At the PBEsol level, tetragonal ordered Sc0.5In0.5N in P4/mmm shows a theoretical smallest direct gap of 0.958 eV.

At the HSE06@PBE level, a two-dimensional (2D) nanosheet of monoclinic ordered Sn0.5Ge0.5S in P21/m (1-layer slab) shows a theoretical smallest direct gap of 2.019 eV.

At the LDA level, the (001) surface of α-cristobalite SiO2 in P43212 (15.5 Å film) shows a theoretical smallest direct gap of 3.796 eV. Experimentally, bulk SiO2 (P42/mnm) has an optical gap of 8.75 eV (single crystal, 290 K, optical absorption threshold).

At the HSE06+D3(BJ) level, the orthorhombic In2GaP2As (010) surface in Imm2 (8.3 Å slab) shows a theoretical smallest direct gap of 1.671 eV.

According to HSE06, a two-dimensional (2D) nanosheet of monoclinic ordered SnS1.5Se0.5 in Pm (1-layer slab) has a theoretical smallest direct gap of 1.896 eV.

At the PBEsol+D3(BJ) level, a two-dimensional (2D) nanosheet of rhombohedral BiSbTe3 in R3m (N = 2 layers) shows a theoretical smallest direct gap of 0.503 eV.

According to HSE06@PBE, a (10-10) surface slab of ZnS (thickness ≈ 10 Å, Se substituted for the outermost S) has a theoretical smallest direct gap of 2.757 eV.

According to LDA, the rhombohedral LiInO2 (11-20) surface in R-3m (6.4 Å slab) has a theoretical smallest direct gap of 1.554 eV.

According to LAK, the trigonal MgBe2As2 (11-20) surface in P-3m1 (11.3 Å slab) has a theoretical smallest direct gap of 1.298 eV.

According to HSE06@PBE, a (110) surface slab of InSb (≈9-Å-thick layer) has a theoretical smallest direct gap of 1.328 eV.

According to PBEsol+D3(BJ), the (11-20) surface of wurtzite InAs in P63mc (6.4 Å film) has a theoretical smallest direct gap of 1.179 eV. In the lab, InAs (wurtzite, P63mc) shows a band gap of 0.48 eV (nanostructure, 10 K, polarized photocurrent spectroscopy).

According to HSE06, trigonal Rb2PdC2 in P-3m1 has a theoretical smallest direct gap of 2.388 eV. In the lab, it shows a smallest direct gap of 2.77 eV (powder, diffuse reflectance).

At the HSE06@PBE level, the fluorite-type SrF2 (311) surface (8.8 Å slab) shows a theoretical smallest direct gap of 7.095 eV.

According to SCAN, MgWO4 in I41/amd has a theoretical smallest direct gap of 4.710 eV. Experiment gives MgWO4 (wolframite, monoclinic, P2/c) a band gap of 4.06 eV.

At the PBEsol level, the (001) surface of beta-RuP4 in P-1 (11.7 Å film) shows a theoretical smallest direct gap of 0.276 eV. Measurements on bulk RuP4 (h, triclinic, P-1) find a band gap of 0.64 eV (powder, 400 to 550 K, thermal gap, twice the resistivity activation energy, resistivity vs temperature).

According to PBEsol, the beta-ThCl4 (110) surface (14.9 Å slab) has a theoretical smallest direct gap of 3.718 eV.

According to HSE06+D4, the monoclinic ordered AlP0.5As0.5 (010) surface in Cm (7.9 Å slab) has a theoretical smallest direct gap of 2.214 eV.

At the AM05 level, a (100) surface slab of Al2O3 (thickness ≈ 12 Å, Ga substituted for the outermost Al) shows a theoretical smallest direct gap of 3.765 eV.

According to r2SCAN, a (110) surface slab of InBi (≈10-Å-thick layer) has a theoretical smallest direct gap of 0.325 eV.

At the HSE06@PBE level, the tetragonal CdIn2Se4 (101) surface in I-42m (15.5 Å slab) shows a theoretical smallest direct gap of 1.631 eV. Experimentally, bulk CdIn2Se4 (α, P-42m) has a smallest direct gap of 1.65 eV (thermoreflectance).

According to HSE06@PBE, wurtzite CdS in P63mc has a theoretical smallest direct gap of 1.974 eV. In the lab, CdS (P63mc) shows a band gap of 2.44 eV (hexagonal (wurtzite), powder, UV-Vis diffuse reflectance).

According to PBEsol, orthorhombic InI in Cmcm has a theoretical smallest direct gap of 1.121 eV.

According to HSE06@PBE, the cubic CaCl2 (111) surface in Fm-3m (11.5 Å slab) has a theoretical smallest direct gap of 6.772 eV. In the lab, bulk CaCl2 (Pnnm) shows a band gap of 10.5 eV (single crystal, XPS and quantum yield).

At the r2SCAN level, the (110) surface of tetragonal SiS2 in I-42d (13.3 Å film) shows a theoretical smallest direct gap of 2.866 eV.

According to HSE06, the rhombohedral BAlP2 (11-20) surface in R3m (8.8 Å slab) has a theoretical smallest direct gap of 1.623 eV.

According to r2SCAN+D3(BJ), rhombohedral CdInAlS4 in R3m has a theoretical smallest direct gap of 1.378 eV.

At the PBE0@PBE level, a sheet of WMoTe4 in Cm (2 layers) shows a theoretical smallest direct gap of 2.194 eV.

According to r2SCAN, the monoclinic MgV2O6 (010) surface in C2/m (3.5 Å slab) has a theoretical smallest direct gap of 2.883 eV.

According to HSE06@PBE, the orthorhombic Li3PS2Se2 (110) surface in Fmm2 (14.4 Å slab) (remark: doubtful: the step to a band edge, which was taken from another method's bands, may not hold here) has a theoretical smallest direct gap of 3.189 eV.

According to HSE06@PBE, a two-dimensional (2D) nanosheet of monoclinic BiSbS3 in P21/m (N = 2 layers) has a theoretical smallest direct gap of 1.166 eV.

At the PBE level, the monoclinic HfSnO4 (001) surface in P21/c (8.1 Å slab) shows a theoretical smallest direct gap of 2.191 eV.

At the HSE06@PBE level, a two-dimensional (2D) nanosheet of monoclinic As2Te3 (1-layer slab) shows a theoretical smallest direct gap of 1.192 eV. In experiments on bulk As2Te3 (monoclinic, C2/m), the band gap is 1.0 eV (0 K).